Computed values

formula, space group, system, experiment, method, remark, result
monoclinic MnCoPd₂Ni₂, "P2/m, #10", "under uniaxial strain of +1.5% in the [010] direction, other dimensions fixed", -, HISS, doubtful: it relaxed to a cell whose proportions differ from the given one's by over 8%, net spin moment 1.54 μ_B/atom
hexagonal Zr₂PbP, "P6₃/mmc, #194", -, -, DFT-PBEsol, -, mean atomic volume 21.1 Å³ per atom
tetragonal silver indium sulfide, -, -, -, DFT-r2SCAN, -, formation energy per atom -0.58 eV/atom
hexagonal LuNbN₂, "P6₃/mmc, #194", -, -, PET-OMAD-S (machine-learned potential), -, bulk modulus 225 GPa
orthorhombic Al₅Sb₃Se₃, "Pmm2, #25", -, -, SevenNet-l3i5 (machine-learned potential), without LO-TO splitting, highest phonon wavenumber at q = 0 (without LO–TO splitting) 394 cm-1
Ca4N2HBr, R-3m, on the lattice of Sr4N2HBr, -, DFT-HSE06, -, calculated E_g (direct) 3.103 eV
AsAl3N3Sb, Cm, -, -, r2SCAN-L, -, electronic DOS in a window of about ±0.2 eV centered on the Fermi energy 0.054 states/eV per atom
FeGa2Al6, P-62m, -, -, DFT-HSE06, -, calculated bandgap 0.00 eV
SrCu2O2, I41/amd, "+2.25% uniaxial strain along [110], other dimensions held", -, DFT (LDA), -, hole eff. mass (directional harmonic avg.) 0.793 mₑ
hexagonal dicobalt silicide, "P6₃/mmc, #194", -, Co2Si (Pnma): formation enthalpy -115 kJ/mol (298 K), DFT-PBEsol, -, formation energy per atom -0.44 eV/atom
tetragonal barium manganese tungstate, "I4/mmm, #139", -, "Ba2MnWO6 (Fm-3m): ordered moment 4.5 μB (for Mn, give or take 0.1, at 2 K, by neutron diffraction, on a powder)", DFT-r2SCAN, not the ground state, modulus of rigidity (Hill average) 66.85 GPa; E_Hill 172.4 GPa; largest atomic spin magnetic moment 4.362 μ_B; polycrystalline Poisson's ratio ν (Hill average) 0.290; aggregate compressional wave velocity V_P 5.551 km/s; polycrystalline transverse sound velocity 3.021 km/s
tetragonal Ca₃In₂O₆, "I4/mmm, #139", at 12 gigapascals, -, RS-DDH, -, calculated E_g (direct) 4.443 eV; median photon energy of the optical transitions 10.46 eV
rhombohedral CGa₄Cl₆O, "R3m, #160", at 1 gigapascals, -, r2SCAN+D4, -, mean atomic volume 23.9 Å³ per atom
monoclinic Co₂Ni₂PtAl₅, "P2/m, #10", -, -, DFT (LDA), -, electronic DOS in a window of about ±0.2 eV centered on the Fermi energy 0.551 states/eV per atom
tetragonal Cu₃NbTe₄, "I4̄2m, #121", -, -, M05-2X, doubtful, calculated E_g (direct) 3.335 eV
rhombohedral sodium gallate, "R3̄m, #166", -, -, DFT-PBEsol, -, calculated bandgap 1.19 eV
tetragonal Ti₂Ni₄SnGa, "P4/mmm, #123", -, -, MS1, -, mean atomic volume 13.4 Å³ per atom
trigonal Ti₃VAl₂N₂, "P3m1, #156", -, -, DFT-HSE06, -, calculated bandgap 0.00 eV
tetragonal Na₂ZnSiSe₄, "I4̄2m, #121", -, -, DFT-PBEsol, -, mean atomic volume 25.8 Å³ per atom
orthorhombic YB₂C, "Pmma, #51", in the UB₂C lattice, -, DFT-HSE06, -, electronic DOS in a window of about ±0.2 eV centered on the Fermi energy 0.186 states/eV per atom
tetragonal Hf₂TiRu, "P4/mmm, #123", "(001)-plane biaxial strain: +1.5%, cell clamped out of plane", -, DFT-r2SCAN, -, calculated bandgap 0.00 eV
orthorhombic CoNiAgCu, "Pmm2, #25", -, -, DFT-PBEsol, -, formation energy per atom 0.28 eV/atom
tetragonal Ba₂Zn₇Al, "P4̄m2, #115", -, -, DFT-PBEsol, -, mean atomic volume 21.2 Å³ per atom
orthorhombic BaSrAg₂PSb, "Imm2, #44", -, -, SevenNet-0 (machine-learned potential), -, bulk modulus 47 GPa